Formula	Space group	measured	Method	Result
LaCrSe3	Pnma	-	HSE06	calculated smallest valence-to-conduction band separation at the same k-point 0.60 eV
CsRbGe2Br6	#225	-	HSEsol	calculated smallest valence-to-conduction band separation at the same k-point 0.76 eV; density 4.29 g/cc; E_hull (compound itself excluded from the hull) 14 meV per atom
CaMgMnN2	#164	-	HSE06	calculated smallest valence-to-conduction band separation at the same k-point 1.59 eV
Rb3Sb7	P63	-	HSE06	calculated smallest valence-to-conduction band separation at the same k-point 1.79 eV
β-BeO	-	BeO (wurtzite, P63mc): band gap 10.6 eV	HSE06	calculated smallest valence-to-conduction band separation at the same k-point 9.18 eV
gamma-Si3N4	Fd-3m	band gap 4.8 eV (cubic spinel, powder, soft X-ray absorption and emission spectroscopy)	HSE06	calculated smallest valence-to-conduction band separation at the same k-point 4.80 eV
Cs2AuO2I	#11	-	HSE06	calculated smallest valence-to-conduction band separation at the same k-point 3.77 eV
NiFe(CN)4	#65	-	r2SCAN	calculated smallest valence-to-conduction band separation at the same k-point 1.23 eV
SrMgGe2O6	#15	-	HSE06	calculated smallest valence-to-conduction band separation at the same k-point 5.25 eV; density 4.66 g/cc; E_hull (compound itself excluded from the hull) -14 meV per atom
BaZnO2	#227	-	r²SCANh	calculated smallest valence-to-conduction band separation at the same k-point 1.20 eV; density 5.04 g/cc; E_hull (compound itself excluded from the hull) 835 meV per atom
MgSnO3	#163	-	r2SCAN	calculated smallest valence-to-conduction band separation at the same k-point 3.48 eV
GaGeTe2	#156	-	HSE06	calculated smallest valence-to-conduction band separation at the same k-point 0.41 eV
MgGe(BO3)2	#163	-	HSE06	calculated smallest valence-to-conduction band separation at the same k-point 5.97 eV
AgHgI3	#9	-	HSE06	calculated smallest valence-to-conduction band separation at the same k-point 2.22 eV
BaLuCuSe3	Cmcm	-	HSE06	calculated smallest valence-to-conduction band separation at the same k-point 2.12 eV; density 6.68 g/cc
MgPdSi2S6	#12	-	HSE06	calculated smallest valence-to-conduction band separation at the same k-point 2.62 eV
Pb2WO5	#15	band gap 3.4 eV (powder, UV/Vis reflectance edge)	HSE06	calculated smallest valence-to-conduction band separation at the same k-point 3.06 eV
KCuF2	I41/amd	-	HSE06	calculated smallest valence-to-conduction band separation at the same k-point 3.68 eV; density 3.36 g/cc; E_hull (compound itself excluded from the hull) 188 meV per atom
LiClO4·H2O	#1	-	HSE06	calculated smallest valence-to-conduction band separation at the same k-point 8.00 eV
Cs2IrH5	#123	-	HSE06	calculated smallest valence-to-conduction band separation at the same k-point 2.17 eV
K2ZrF6	Fm-3m	K2ZrF6 (phase not stated): density 3.48 g/cm³ (monoclinic crystal)	HSE06	calculated smallest valence-to-conduction band separation at the same k-point 9.11 eV; density 2.82 g/cc
vacancy-ordered double perovskite Tl2ZrCl6	-	-	HSE06	calculated smallest valence-to-conduction band separation at the same k-point 4.69 eV
BaBiO2I	#123	-	HSE06	calculated smallest valence-to-conduction band separation at the same k-point 2.37 eV
Rb4F7	#197	-	r2SCAN	calculated smallest valence-to-conduction band separation at the same k-point 1.92 eV
NaBaBO3	#12	-	HSE06	calculated smallest valence-to-conduction band separation at the same k-point 5.53 eV
AgMoO2F4	P-1	-	r²SCAN+U	calculated smallest valence-to-conduction band separation at the same k-point 0.91 eV
CuNiBr4	#4	-	r²SCAN+U+rVV10	calculated smallest valence-to-conduction band separation at the same k-point 0.67 eV
NaTlZn2F6	#123	-	HSE06	calculated smallest valence-to-conduction band separation at the same k-point 5.54 eV
BaBeGe2S6	#5	-	r²SCANh	calculated smallest valence-to-conduction band separation at the same k-point 3.15 eV; density 3.53 g/cc; E_hull (compound itself excluded from the hull) 89 meV per atom
YZrF7	P21/m	-	PBE	calculated smallest valence-to-conduction band separation at the same k-point 6.09 eV
baddeleyite-type TaON	-	smallest direct gap 2.67 eV (powder, optical)	HSE06	calculated smallest valence-to-conduction band separation at the same k-point 3.37 eV
LiMoO2	#2	-	HSE06	calculated smallest valence-to-conduction band separation at the same k-point 1.97 eV; density 6.15 g/cc